First-principles data

When TaPb2BiO6 (Pmm2) is calculated with PBE, the lowest optical phonon at the zone centre (negative if imaginary) is -133.3 cm⁻¹.
When SrTiO3 (STO) (P6_3/mmc) is calculated with rigid-ion Morse (force field), the volume is 12.6 Å³/atom. In experiments on SrTiO3 (Pm-3m), the volume is 11.91 Å³/atom (diffraction).
When AlFeCo2 (Cmmm) (ordered, space group Cmmm, 67% unlike pairs) is calculated with EAM (force field), the shear modulus (Hill average) is 61.80 GPa, the Young's modulus (Hill average) is 162.7 GPa, the highest zone-centre vibration of the computed cell is 377.2 cm⁻¹ and the energy relative to the Cmmm order with 50% unlike pairs is 6.519 meV/atom.
When Zr2Mo3N5 (R-3m) is calculated with SCAN, the volume is 10.8 Å³/atom.
When Ca6N2PSb (P4/mmm) (with the lattice vectors of Ca6N2PAs) is calculated with GLLB-SC, the calculated smallest direct gap is 1.846 eV.
When wurtzite InN (P63mc) is calculated with PW91, the volume is 15.9 Å³/atom. Measurements on it find a volume of 15.39 Å³/atom (diffraction).
We ran PBE on Ca2BiTaO6 (P21/c) (at 8 GPa) and found that its calculated smallest direct gap is 0.282 eV.
When an isolated sheet of ZnTeMoO6 is calculated with PBE0@PBE, the electron affinity is 3.89 eV.
We ran r2SCAN on double perovskite TaInSr2O6 and found that its volume is 13.5 Å³/atom. When TaInSr2O6 (P21/c) is measured, the volume is 13.35 Å³/atom (diffraction).
When Cr2PCl (P-4m2) is calculated with PBE, the net magnetic moment is 2.00 μB/atom.
When TaNb4P5 (P-6m2) is calculated with r2SCAN (remark: doubtful), the formation energy is -1.08 eV/atom.
When Ga3YSc2N6 (Cm) is calculated with LDA (remark: doubtful: it includes the strain energy of another functional's geometry), the formation energy is -1.16 eV/atom.
When ZnMg2O3 (P-3m1) ((0001) biaxial strain, ε = +1.2%) is calculated with PBEsol+U, the calculated band gap is 3.34 eV.
We ran PBE on ScBi2Ag3Se6 (P-3m1) and found that its formation energy is -0.51 eV/atom.
We ran PBEsol on CrB-type calcium monosilicide (Cmcm) and found that its volume is 23.2 Å³/atom. Experimentally, it has a volume of 24.22 Å³/atom (diffraction).
We ran PBE on Pb2TiRuO6 (P4/mmm) and found that its volume is 12.5 Å³/atom.
We ran SevenNet-l3i5+D3(BJ) (machine-learned potential) on GaYO3 (R32) and found that its formation energy is -2.64 eV/atom.
We ran PBEsol on Zn4Te3Se (P-43m) and found that its elastic constant C44 is 33.27 GPa.
When VIn2PO8 (Amm2) ((001) biaxial strain, ε = +1.2%) is calculated with HSEsol, the calculated band gap is 4.43 eV.
When ordered Ba0.5Sr0.5Cd2As2 (P-3m1) (at 0.5 GPa) is calculated with r2SCAN, the change in volume is -0.951 %.
When Bi2OSe2 (P4/nmm) is calculated with PET-OMat-S+D3(BJ) (machine-learned potential), the elastic constant C44 is 10.48 GPa.
When Zn6SeS2Te3 (P31m) is calculated with PBEsol (remark: without LO-TO splitting), the highest zone-center phonon frequency is 301 cm-1.
We ran PBE on TiMg2SiO6 (R3) (uniaxial strain ∥ [0001]: +3%, transverse dimensions constant) (remark: without LO-TO splitting) and found that its highest zone-center phonon frequency is 694 cm-1.
We ran LDA on WPCl (P-6m2) (at 1 GPa) and found that its density of states within about 0.2 eV of the Fermi level is 0.628 states/eV per atom.
When CrVB7C (Pm) (+2.25% biaxial strain in (001), no Poisson relaxation) is calculated with PBE, the calculated band gap is 0.00 eV.
We ran PET-OMat-S (machine-learned potential) on ordered Ta0.5Nb0.5WO4 (Cmm2) ((010) biaxial strain, ε = -1%) (remark: doubtful: it relaxed to a cell whose proportions differ from the given one's by over 8%) and found that its energy relative to the unstrained cell is 3.792 meV/atom and its mean in-plane stress, positive in tension is -4.994 GPa.
When Ba2GaTaO6 (Fm-3m) is calculated with MACE-MPA-0 (machine-learned potential), the formation energy is -2.86 eV/atom.
We ran rVV10 on HfPdTe4 (P2/m) and found that its elastic Debye temperature is 144.2 K.
We ran PBE on ordered CaZr0.5Ti0.5O3 (I4/m) and found that its calculated band gap is 2.88 eV.
We ran LDA on zinc blende Si0.5Ge0.5 (F-43m) and found that its volume is 20.6 Å³/atom.
We ran PBEsol on an isolated sheet of ScSb3SeTe5 and found that its mean distance to the nearest neighbour is 2.874 Å, its height between the outermost atoms is 7.326 Å, its lattice constant a is 4.143 Å, its lattice constant b is 7.238 Å and its mean distance from the Sc site to its 6 nearest neighbours is 2.923 Å.
When AlIn3O6 (R-3) (R3 order with 12% unlike pairs) is calculated with PBE, the mean electron effective mass is 0.20 m_e.